Calculated properties

In experiments on NbYO4 (C2/c), the volume is 12.22 Å³/atom (diffraction). Within r²SCAN, NbYO4 (space group I41/amd) is found to have an atomic volume of 15 Å^3/atom.
As2SnSe5 (space group P1) was studied in rVV10, where its D_calc equals 4.472 g cm⁻³, its nearest-neighbor distance averaged over all atoms equals 2.493 Å, its cell length a equals 6.373 Å, its unit-cell edge length b equals 6.715 Å, its unit-cell edge length c equals 6.988 Å and its average As-site bond length (3 nearest neighbors) equals 2.485 Å.
Within SevenNet-0 (machine-learned potential), Pt4ZrMg2Ge (space group P4/mmm) (remark: doubtful: the cell is unstable against strain in DFT) is found to have a G_VRH of 20.16 GPa, an isotropic Young's modulus in the Voigt–Reuss–Hill (VRH) scheme of 58.04 GPa, an elastic stiffness constant C11 of 195.6 GPa, an elastic stiffness constant C12 of 116.8 GPa, an elastic stiffness constant C13 of 163.1 GPa and an elastic stiffness constant C33 of 209.5 GPa.
MgRb2GeTe4 (space group I-42m) (-0.8% (100) biaxial strain) was studied in r²SCAN (remark: doubtful), where its mean high-frequency relative permittivity equals 5.753 and its mean long-wavelength refractive index equals 2.398.
Ag2Mn (space group P4/nmm) was studied in r²SCAN (remark: not the ground state; without LO-TO splitting), where its highest phonon wavenumber at q = 0 (without LO–TO splitting) equals 195 cm-1.
RuNbTi3 (space group R3m) was studied in HSE06, where its formation enthalpy equals -0.4 eV/atom.
In experiments on InZr3 (Pm-3m), the volume is 22.18 Å³/atom (diffraction). InZr3 (space group P63/mmc) was studied in HSE12s, where its atomic volume equals 23 Å^3/atom.
AlScYAg (space group F-43m) was studied in SevenNet-0 (machine-learned potential), where its bulk modulus B_0 equals 65 GPa.
HfSnPtSe6 (space group R3) was studied in PET-OMat-S+D3(BJ) (machine-learned potential), where its G_VRH equals 10.28 GPa, its isotropic Young's modulus in the Voigt–Reuss–Hill (VRH) scheme equals 28.46 GPa, its elastic stiffness constant C11 equals 77.49 GPa, its elastic stiffness constant C12 equals 65.40 GPa, its elastic stiffness constant C13 equals 24.20 GPa and its elastic stiffness constant C33 equals 38.04 GPa.
Within PBEsol, Nb2TaN5 (space group Cmc21) is found to have a directionally averaged hole effective mass (harmonic mean) of 0.536 m0, a G_VRH of 93.75 GPa, an isotropic Young's modulus in the Voigt–Reuss–Hill (VRH) scheme of 249.0 GPa, a maximum zone-centre vibrational frequency of the computational cell of 846.3 cm-1, an energy of mixing ΔE_mix (reference states: Ta3N5 and Nb3N5, both in space group Cmcm) of 1.909 meV atom⁻¹ and an isotropic Poisson ratio (VRH) of 0.328.
Within HSE06, GaAlN2 (space group I-42d) (-0.75% biaxial strain in the (001) plane) is found to have a calculated E_g of 4.4 eV.
Ga2NbHf3N2 (space group P3m1) was studied in SevenNet-0 (machine-learned potential), where its atomic volume equals 15 Å^3/atom.
Experimentally, unstrained Sb2Se3 (orthorhombic, Pnma) has a smallest direct gap of 1.17 eV (298 K). orthorhombic Sb2Se3 (space group Pnma) (-3% biaxial strain in the (010) plane) was studied in evGW0@r2SCAN, where its calculated lowest direct band-gap energy E_dir equals 1.314 eV.
Within rVV10, Mo3TiS4Te4 (space group P3m1) ([11-20] axis strained uniaxially by +1%) (remark: without LO-TO splitting) is found to have a highest phonon wavenumber at q = 0 (without LO–TO splitting) of 398 cm-1.
Within r2SCAN+D3(BJ)+SOC, Ga2Al2InPAs4 (space group Cm) (remark: doubtful: it includes the strain energy of another functional's geometry) is found to have a formation enthalpy of -0.5 eV/atom.
Within PBEsol+U, Cu2LuLaO2Te2 (space group P4mm) is found to have a lowest ω_opt(Γ) (< 0 if imaginary) of 49.60 cm-1, a mean high-frequency relative permittivity of 8.746 and a mean long-wavelength refractive index of 2.957.
Co3MnSe4 (space group P-43m) was studied in v2-sregTM (remark: doubtful: the run may have ended in a false, metastable or unconverged electronic or spin state), where its near-Fermi-level density of states (DOS, window half-width ≈ 0.4 eV) equals 0.993 states/eV per atom, its spin polarisation in the vicinity of the Fermi level equals -9.20 % and its largest atomic spin magnetic moment equals 3.274 Bohr magnetons.
ZnHgMg2S4 (space group P3m1) was studied in PBEsol (remark: without LO-TO splitting), where its highest phonon wavenumber at q = 0 (without LO–TO splitting) equals 377 cm-1.
In3Al3PSb5 (space group P3m1) was studied in HSE06 (remark: doubtful: the gap is so narrow that the bands may be inverted), where its directionally averaged hole effective mass (harmonic mean) equals 0.141 m0.
Within HSE06, CsFr2I3Cl6 (space group C2/m) is found to have an atomic volume of 39 Å^3/atom.
TaVSn (space group Imma) was studied in optPBE-vdW, where its atomic volume equals 18 Å^3/atom.
TeSe2 (space group R-3m) was studied in HSE06+D3(BJ), where its calculated E_g equals 0.4 eV.
Ta3Rh5 (space group Cmmm) (-0.8% biaxial strain in the (001) plane) was studied in r²SCAN, where its cell length a equals 7.502 Å, its unit-cell edge length b equals 8.055 Å, its unit-cell edge length c equals 4.003 Å, its D_calc equals 14.52 g cm⁻³, its nearest-neighbor distance averaged over all atoms equals 2.673 Å and its distance from rhodium to the closest atom in its first coordination shell equals 2.639 Å.
Rb2H2S (space group C2/c) was studied in WC, where its calculated lowest direct band-gap energy E_dir equals 3.404 eV.